Computed values

| Crystal | Space group | System | Method | Remark | Result | measured |
|---|---|---|---|---|---|---|
| CrMo2W | P4/mmm | - | v2-sregTM | - | near-Fermi-level density of states (DOS, window half-width ≈ 0.2 eV) 0.571 states/eV per atom; Fermi velocity averaged over the Fermi surface 4.472 10⁵ m/s | - |
| PtSe2Te2Zr | P3m1 | +0.75% uniaxial strain along [11-20] | HSE06+D3(BJ) | - | mean atomic volume 24 Å³ per atom | - |
| B2S6SnTi | R-3 | +1% biaxial strain in the (0001) plane, other dimensions held | HSEsol | - | calculated minimum direct band gap 1.106 eV; E(ε) − E(0) 2.161 meV atom⁻¹; ⟨σ∥⟩ (tension positive) 1.738 GPa | - |
| Hg6MgS2Se5 | R3m | - | r²SCAN | - | mass density 7.133 g/cm3; average nearest-neighbour interatomic distance 2.607 Å; lattice parameter along the a axis 4.300 Å; c-axis lattice parameter 73.57 Å; average Mg-site bond length (4 nearest neighbors) 2.589 Å | - |
| CdCu2Zr | Fm-3m | on the lattice of ZrCu2Ga | PBEsol | without LO-TO splitting | top zone-centre optical mode 234 cm-1 | - |
| KMnS2 | I-4m2 | - | r²SCAN | not the ground state | mean atomic volume 23 Å³ per atom | - |
| MoSi4W | P4/nmm | - | PET-OMat-S (machine-learned potential) | - | c44 168.7 GPa; polycrystalline Poisson's ratio ν (Hill average) 0.192; polycrystalline longitudinal elastic wave velocity vl 7.304 km/s; transverse elastic wave velocity in the polycrystal 4.509 km/s; Debye temperature (elastic) 620.0 K | - |
| rutile WO2 | P42/mnm | -0.5% biaxial strain in the (100) plane | WC | - | mean atomic volume 11 Å³ per atom | unstrained WO2 (P21/c): volume = 11.09 Å³/atom (diffraction) |
| N6Nb4VZr | R3 | - | LDA (VWN) | - | calculated band-gap energy 0.0 eV | - |
| Ni3RuSi8 | Pm-3m | +2.4% biaxial strain in the (001) plane | PBEsol | - | mean atomic volume 14 Å³ per atom | - |
| Rh2RuTi3 | P4/mmm | - | PET-OMat-S (machine-learned potential) | - | heat of formation -0.7 eV atom⁻¹ | - |
| chalcopyrite BeN2Si | I-42d | - | LDA | - | mean atomic volume 8 Å³ per atom | BeN2Si (Pna21): volume = 8.36 Å³/atom (diffraction) |